First-principles data

[HSE06] Sr2InAs2 (Cmc21, No. 36), (100) facet, 4.3 Å film: calculated Eg = 0.00 eV
[SOGGA] ordered CdSe0.6Te0.4 (R3m, No. 160), (010) facet, 4.4 Å film: calculated minimum vertical band gap = 1.947 eV; vs experiment: CdSe0.6Te0.4 (hexagonal, P63mc): band gap 1.55 eV (film, optical absorption)
[HSE06] Mg2CdZnSe4 (Cm, No. 8), neutral vacant selenium site (VSe) (next to 1 Cd, 2 Mg and 1 Zn), 32-atom cell: mean outward relaxation of the nearest neighbours around the defect = -0.210 angstrom, maximum host-atom displacement = 1.058 angstrom
[r²SCAN] La2NiTiO6 (R-3, No. 148), neutral lithium interstitial defect (Li_i), 30-atom cell (remark: not the ground state): net magnetic moment of the simulation cell (spin only) = 5 μB, highest spin moment of any atom = 1.605 μB
[HISS] TaCo6Ge6 (P6/mmm, No. 191), (10-11) facet, 11.2 Å film (remark: doubtful: it includes the strain energy of another functional's geometry): γ_surf = 2.03 J m-2
[PBEsol] ordered HgTe0.5S0.5 (P1, No. 1): conduction-band effective mass = 0.50 m0
[PBEsol] ordered Ca4Mg0.5Zn2.5 (Amm2, No. 38): formation energy = -0.12 eV per atom
[PBEsol] FeIr5 (Cm, No. 8): bulk modulus = 337 GPa